Simulation summary

Calculations on InZrCN in P4/mmm, No. 123 with DFT-PBE yield a density of states N(E) averaged over approximately EF ± 0.2 eV of 0.208 states/eV per atom and an average Fermi velocity of 7.311 10⁵ m/s.

With PET-OMat-S (machine-learned potential), we obtain for body-centered cubic K a volume of 72.9 Å3/atom. Experimentally, it has a volume of 71.77 Å³/atom (66 K, diffraction).